WC-type MoN (#187) / PBE / average volume per atom: 10.2 Å3/atom; vs lab value: MoN (P63mc): volume 10.01 Å³/atom (diffraction)
hexagonal close-packed Al, -2.4% biaxial strain in the (0001) plane / PBE / average volume per atom: 16.2 Å3/atom; vs lab value: unstrained Al (Fm-3m): volume 16.60 Å³/atom (diffraction)
O13Pb4Sn2Ta2 (#44) / PBEsol / average volume per atom: 14.3 Å3/atom
ordered InTe0.5Se0.25S0.25 (#156), +1% uniaxial strain along [11-20] / PBE+D3 / average volume per atom: 32.7 Å3/atom
ordered GaSb0.25As0.75 (#121) / PET-OMat-S (machine-learned potential) / average volume per atom: 25.3 Å3/atom
HfN4Nb2Ta (#10), at 2.5 GPa / PET-OMAD-S (machine-learned potential) / average volume per atom: 10.6 Å3/atom
ordered BaZr0.5Ti0.5O3 (#225) / WC / average volume per atom: 13.6 Å3/atom
AgHgPd2 (#12), +2% biaxial strain in the (010) plane / r2SCAN / average volume per atom: 17.1 Å3/atom
W3MoSe8 (Imm2), +2% biaxial strain in the (010) plane / PET-MAD-S 1.6+D3(BJ) (machine-learned potential) / average volume per atom: 21.5 Å3/atom
L10 FePd / r2SCAN / average volume per atom: 13.7 Å3/atom
Al6As3PSb2 (#8), at 8 GPa / PET-OMAD-S (machine-learned potential) / average volume per atom: 22.0 Å3/atom
MgMnO6Si2 (#15) / PBE+U / average volume per atom: 11.8 Å3/atom
Heusler Co2MnGa (Fm-3m) / PBE / average volume per atom: 11.7 Å3/atom
Sn6S5Se (Amm2) / LDA / average volume per atom: 23.0 Å3/atom
ordered CsPbCl1.5I1.5 (#25), at 0.5 GPa / PET-OMAD-S+D3(BJ) (machine-learned potential) / average volume per atom: 39.2 Å3/atom
B2CNi2Y (#139), at 3 GPa / PET-OMat-S (machine-learned potential) / average volume per atom: 10.7 Å3/atom